Crystal & Space group & Case & Functional & Result & observed \\
\hline
indium sulfide In$_2$S$_3$ & Cm & element: In & PET-OMAD, harmonic, on a structure that the potential relaxed and DFT didn't & lowest Γ-point optical phonon frequency from a machine-learned potential (negative if imaginary) 5 cm^-1; ML-potential frequency of the top Gamma-point phonon excluding the LO shift 349 cm^-1; phonon ω$_{min}$ over cell-doubling q (ML potential, < 0 if imaginary) -11 cm^-1; maximum phonon frequency (machine-learning potential) 358 cm^-1 & In2S3 (tetragonal defect spinel, I41/amd): highest zone-centre phonon = 367 cm⁻¹ (Raman scattering) \\
zirconium osmium hydride Zr$_2$OsH$_6$ & Fm-3m & element: H & a learned potential, harmonic, on a structure that the potential relaxed and DFT didn't & lowest Γ-point optical phonon frequency from a machine-learned potential (negative if imaginary) 119 cm^-1; ML-potential frequency of the top Gamma-point phonon excluding the LO shift 1775 cm^-1; phonon ω$_{min}$ over cell-doubling q (ML potential, < 0 if imaginary) -122 cm^-1; imaginary soft-mode frequency from an ML potential (most negative value, 0 if none) -122 cm^-1; maximum phonon frequency (machine-learning potential) 1775 cm^-1 & - \\
RbAgZn3Te4 & Cm & element: Rb & PET-MAD, harmonic (on a structure that the potential relaxed and DFT didn't) & lowest Γ-point optical phonon frequency from a machine-learned potential (negative if imaginary) -17 cm^-1; ML-potential frequency of the top Gamma-point phonon excluding the LO shift 226 cm^-1; phonon ω$_{min}$ over cell-doubling q (ML potential, < 0 if imaginary) -18 cm^-1; imaginary soft-mode frequency from an ML potential (most negative value, 0 if none) -18 cm^-1; maximum phonon frequency (machine-learning potential) 232 cm^-1 & - \\
tantalum nickel hydride Ta$_2$NiH$_2$ & I4cm & element: H & a learned potential, harmonic, on a structure that the potential relaxed and DFT didn't & lowest Γ-point optical phonon frequency from a machine-learned potential (negative if imaginary) 85 cm^-1; ML-potential frequency of the top Gamma-point phonon excluding the LO shift 1380 cm^-1; phonon ω$_{min}$ over cell-doubling q (ML potential, < 0 if imaginary) 65 cm^-1; imaginary soft-mode frequency from an ML potential (most negative value, 0 if none) 0 cm^-1; maximum phonon frequency (machine-learning potential) 1380 cm^-1; mean phonon frequency ⟨ω⟩ (MLIP) 575 cm^-1 & - \\
V$_3$Zr$_4$P$_5$O$_{28}$ & P-1 & - & a learned potential, harmonic, on a structure that the potential relaxed and DFT didn't & lowest Γ-point optical phonon frequency from a machine-learned potential (negative if imaginary) 37 cm^-1; ML-potential frequency of the top Gamma-point phonon excluding the LO shift 1247 cm^-1; maximum phonon frequency (machine-learning potential) 1247 cm^-1 & - \\
Au-Tl-Bi compound Au$_3$TlBi$_2$ & P-6m2 & - & PET-MAD, harmonic (on a structure that the potential relaxed and DFT didn't) & lowest Γ-point optical phonon frequency from a machine-learned potential (negative if imaginary) 26 cm^-1; ML-potential frequency of the top Gamma-point phonon excluding the LO shift 127 cm^-1; phonon ω$_{min}$ over cell-doubling q (ML potential, < 0 if imaginary) 14 cm^-1; imaginary soft-mode frequency from an ML potential (most negative value, 0 if none) 0 cm^-1; maximum phonon frequency (machine-learning potential) 149 cm^-1; mean phonon frequency ⟨ω⟩ (MLIP) 66 cm^-1 & - \\
KTlP2Se6 & Imm2 & element: Tl & a learned potential, harmonic, on a structure that the potential relaxed and DFT didn't & lowest Γ-point optical phonon frequency from a machine-learned potential (negative if imaginary) -11 cm^-1; ML-potential frequency of the top Gamma-point phonon excluding the LO shift 513 cm^-1; phonon ω$_{min}$ over cell-doubling q (ML potential, < 0 if imaginary) -22 cm^-1; imaginary soft-mode frequency from an ML potential (most negative value, 0 if none) -22 cm^-1; maximum phonon frequency (machine-learning potential) 526 cm^-1 & - \\
titanium oxide Ti$_3$O & P-31m & - & PET-MAD, harmonic (on a structure that the potential relaxed and DFT didn't) & lowest Γ-point optical phonon frequency from a machine-learned potential (negative if imaginary) 163 cm^-1; ML-potential frequency of the top Gamma-point phonon excluding the LO shift 466 cm^-1; phonon ω$_{min}$ over cell-doubling q (ML potential, < 0 if imaginary) 108 cm^-1; imaginary soft-mode frequency from an ML potential (most negative value, 0 if none) 0 cm^-1; maximum phonon frequency (machine-learning potential) 466 cm^-1; mean phonon frequency ⟨ω⟩ (MLIP) 283 cm^-1 & - \\
PaSiTe & Cmmm & - & PET-MAD, harmonic (on a structure that the potential relaxed and DFT didn't) & lowest Γ-point optical phonon frequency from a machine-learned potential (negative if imaginary) -51 cm^-1; ML-potential frequency of the top Gamma-point phonon excluding the LO shift 307 cm^-1; phonon ω$_{min}$ over cell-doubling q (ML potential, < 0 if imaginary) -51 cm^-1; imaginary soft-mode frequency from an ML potential (most negative value, 0 if none) -51 cm^-1; maximum phonon frequency (machine-learning potential) 309 cm^-1 & - \\
lanthanum rhenium germanide LaRe$_6$Ge$_2$ & P4/mmm & element: Ge & a learned potential, harmonic, on a structure that the potential relaxed and DFT didn't & lowest Γ-point optical phonon frequency from a machine-learned potential (negative if imaginary) 92 cm^-1; ML-potential frequency of the top Gamma-point phonon excluding the LO shift 269 cm^-1; phonon ω$_{min}$ over cell-doubling q (ML potential, < 0 if imaginary) 39 cm^-1; imaginary soft-mode frequency from an ML potential (most negative value, 0 if none) 0 cm^-1; maximum phonon frequency (machine-learning potential) 280 cm^-1; mean phonon frequency ⟨ω⟩ (MLIP) 151 cm^-1 & - \\
hafnium ruthenium hydride HfRuH$_3$ & Cmcm & element: H & PET-OMat, harmonic (on a structure that the potential relaxed and DFT didn't) & lowest Γ-point optical phonon frequency from a machine-learned potential (negative if imaginary) 83 cm^-1; ML-potential frequency of the top Gamma-point phonon excluding the LO shift 1705 cm^-1; phonon ω$_{min}$ over cell-doubling q (ML potential, < 0 if imaginary) 63 cm^-1; imaginary soft-mode frequency from an ML potential (most negative value, 0 if none) 0 cm^-1; maximum phonon frequency (machine-learning potential) 1733 cm^-1; mean phonon frequency ⟨ω⟩ (MLIP) 710 cm^-1 & - \\
nickel platinum tin telluride Ni$_3$Pt$_3$SnTe$_2$ & I4mm & - & a learned potential, harmonic, on a structure that the potential relaxed and DFT didn't & lowest Γ-point optical phonon frequency from a machine-learned potential (negative if imaginary) 45 cm^-1; ML-potential frequency of the top Gamma-point phonon excluding the LO shift 234 cm^-1; phonon ω$_{min}$ over cell-doubling q (ML potential, < 0 if imaginary) 20 cm^-1; imaginary soft-mode frequency from an ML potential (most negative value, 0 if none) 0 cm^-1; maximum phonon frequency (machine-learning potential) 234 cm^-1; mean phonon frequency ⟨ω⟩ (MLIP) 134 cm^-1 & - \\